Computed values

formula  symmetry  case  functional  remark  result  measured
(11-20)-oriented LiZnSb surface  P6<sub>3</sub>mc, no. 186  t<sub>film</sub> = 6.5 Å  HSE06@PBE  -  E<sub>vac</sub> − E<sub>CBM</sub> 3.91 eV  -
(010)-oriented ordered Mg<sub>0.5</sub>Zn<sub>0.5</sub>O surface  Pmmn, no. 59  t<sub>film</sub> = 8.5 Å  DFT (PBE)  doubtful: it includes the strain energy of another functional's geometry  specific surface energy 0.65 J m-2  -
(111)-oriented L12 PdNi<sub>3</sub> surface  -  t<sub>film</sub> = 8.4 Å  AM05  -  density of states within about 0.2 eV of the Fermi energy 1.909 states/eV per atom; spin polarization near the Fermi level -82.95 %; maximum spin magnetic moment on a single atom 0.731 μ_B  -
(001)-oriented α-ZrSi surface  Pnma, no. 62  t<sub>film</sub> = 10.6 Å  DFT (r2SCAN)  -  average nearest-neighbor distance ⟨d<sub>NN</sub>⟩ 2.574 Å; slab thickness d between the centres of the outermost atoms 9.489 Å; minimum atomic pair distance r<sub>min</sub> 2.409 Å  -
CoNiSi4  C2/m  (001) surface, 12.9 Å film  DFT (PBEsol)  -  density of states within about 0.2 eV of the Fermi energy 0.364 states/eV per atom  -
ordered Sc<sub>0.5</sub>In<sub>0.5</sub>N  C2/m, no. 12  -  vdW-DF2  doubtful: it includes the strain energy of another functional's geometry  formation energy -0.88 eV/atom  -
(001)-oriented W<sub>2</sub>Mo surface  Fmmm, no. 69  t<sub>film</sub> = 6.7 Å  DFT (PBEsol)  -  density of states within about 0.2 eV of the Fermi energy 0.914 states/eV per atom  -
double perovskite Ba<sub>2</sub>NiWO<sub>6</sub>  -  -  DFT (LDA)  -  theoretical band gap 0.57 eV  band gap 3.2 eV (powder, UV-visible diffuse reflectance)